Computed values

1. NaOsCa2O6 (Fm-3m): MACE-MPA-0 (machine-learned potential) (remark: without LO-TO splitting) highest Γ-point phonon frequency 827 cm-1
2. VHfO$_{4}$ (P2$_{1}$/c), on the lattice of TiVO4: DFT-PBEsol mean distance to the closest neighbouring atom 1.887 Å, average nearest-neighbor distance at the 6-coordinate Hf site 2.011 Å
3. AlGa$_{2}$ScO$_{6}$ (R3), -3% biaxial strain in the (0001) plane: PBEsol0 computed band gap 7.14 eV
4. Cr2MoO9 (P4/mmm): DFT-r2SCAN N(E) within ~0.4 eV of E$_{F}$ 0.467 states/eV per atom, spin polarization ratio near the Fermi energy -1.94 %, maximum atom-resolved spin moment 0.107 μB
5. cristobalite-like boron phosphate, +1.6% biaxial strain in the (001) plane, other dimensions held: DFT-PBEsol lowest zone-centre optic mode frequency (negative when imaginary) 211.4 cm-1, one-third of the trace of the high-frequency dielectric tensor 2.594, n$_{avg}$ (long-wavelength limit, mean over directions) 1.611, extraordinary minus ordinary refractive index 0.003 [measured: unstrained BPO4 (I-4): size of the birefringence = 0.0052 (at 1014 nm); unstrained BPO4 (high-cristobalite type, I-4): refractive index = 1.597 (at 589 nm, mean index); unstrained BPO4 (tetragonal I-4): electronic permittivity = 2.7 (single crystal, in the basal plane, 300 K, FTIR reflectivity)]
6. Al$_{2}$O$_{3}$ (aluminium oxide) (R$\bar{3}$): AM05 average volume per atom 9.0 Å^3/atom [measured: Al2O3 (R-3c): volume = 8.47 Å³/atom (diffraction)]
7. MgTe (magnesium telluride) (F$\bar{4}$3m): PET-OMat-S+D3(BJ) (machine-learned potential) average volume per atom 33.1 Å^3/atom [measured: MgTe (P63mc): volume = 32.42 Å³/atom (diffraction)]
8. InGa3Se2S2 (P3m1), -1.5% biaxial strain in the (0001) plane: PBE+D3(BJ) computed direct band gap 1.262 eV
9. Rb4Pd3Ni3S8 (C2): DFT-HSE06 computed band gap 2.33 eV
10. C (carbon), two-dimensional structure: DFT-PBEsol (remark: without LO-TO splitting) highest Γ-point phonon frequency 1585 cm-1
11. anatase HfO2 (I41/amd), -0.5% biaxial strain in the (001) plane: vdW-DF (remark: without LO-TO splitting) highest Γ-point phonon frequency 651 cm-1 [measured: unstrained HfO2 (P21/c): highest zone-centre phonon = 773 cm⁻¹ (Raman scattering)]
12. HfSi (hafnium monosilicide) (P6$_{3}$/mmc), at 1.5 GPa: DFT-PBE computed band gap 0.00 eV
13. InCu$_{2}$ScO$_{4}$ (C2/m), +2.4% biaxial strain in the (100) plane: DFT-PBEsol longest O bond length in the first coordination shell 1.820 Å, strain component in the direction normal to (100) -1.535 %
14. NbTiSi$_{4}$ (Amm2): DFT-r2SCAN crystallographic density D$_{x}$ 4.823 g/cm3, mean distance to the closest neighbouring atom 2.505 Å, lattice parameter a 3.583 Å, unit-cell edge length b 3.535 Å, lattice parameter c 13.76 Å, average nearest-neighbor distance at the 10-coordinate Nb site 2.711 Å
15. Cr5FeSe3Te3 (P3m1), -1.5% biaxial strain in the (0001) plane: DFT-PBEsol lattice parameter a 3.780 Å, lattice parameter c 17.57 Å, crystallographic density D$_{x}$ 7.145 g/cm3, mean distance to the closest neighbouring atom 2.594 Å, shortest bond length from Se to its first coordination sphere 2.471 Å, longest Se bond length in the first coordination shell 2.610 Å
16. HfAg5Sn2 (Pmm2), -1% biaxial strain in the (100) plane: DFT-r2SCAN N(E) within ~0.2 eV of E$_{F}$ 0.393 states/eV per atom, ΔE vs. the undeformed cell 1.930 meV per atom, average in-plane normal stress (+ tensile, − compressive) -1.464 GPa
17. CdTe (cadmium telluride), +3% biaxial strain in the (111) plane: PET-MAD-S 1.6+D3(BJ) (machine-learned potential) average volume per atom 35.7 Å^3/atom [measured: unstrained CdTe (F-43m): volume = 34.01 Å³/atom (diffraction)]
18. Li$_{6}$SbBi (R$\bar{3}$m), +0.5% biaxial strain in the (0001) plane: SCAN effective mass of electrons 0.34 mₑ
19. LiTaO$_{3}$ (lithium tantalate) (Cmcm): r2SCAN+rVV10 (remark: doubtful: it includes the strain energy of another functional's geometry) E$_{form}$ -2.78 eV per atom [measured: LiTaO3 (hexagonal, R3c): formation enthalpy = -1419.2 kJ/mol (298 K)]
20. rutile (titania), -1.5% uniaxial strain along [001]: Buckingham (force field) ΔE vs. the undeformed cell 2.645 meV per atom, uniaxial stress (tension positive) -5.593 GPa
21. AlCN$_{2}$ (P6$_{3}$/mmc): optB88-vdW (remark: doubtful) N(E) within ~0.2 eV of E$_{F}$ 0.315 states/eV per atom
22. AgLi$_{2}$F$_{4}$ (Cmmm): DFT-PBEsol (remark: doubtful: the average over energy may be far from the value at the Fermi level itself, and can even change the other way) N(E) within ~0.2 eV of E$_{F}$ 0.679 states/eV per atom
23. LiAlO$_{2}$ (lithium metaaluminate) (P6$_{3}$/mmc): DFT-r2SCAN average volume per atom 9.8 Å^3/atom [measured: LiAlO2 (P41212): volume = 10.52 Å³/atom (diffraction)]
24. HgCdSe$_{2}$ (P$\bar{4}$m2): vdW-DF-cx average volume per atom 29.0 Å^3/atom